Calculated properties

Dy2O3 (space group Ia-3, No. 206) / PBE+D3 / formation energy -3.65 eV/atom [lab value: formation enthalpy -1863 kJ/mol (C-type, 298.15 K)]
BaHgSe2 (space group Pmc21) / HSEsol / calculated band gap 1.55 eV [lab value: band gap 1.56 eV (optical diffuse reflectance spectroscopy)]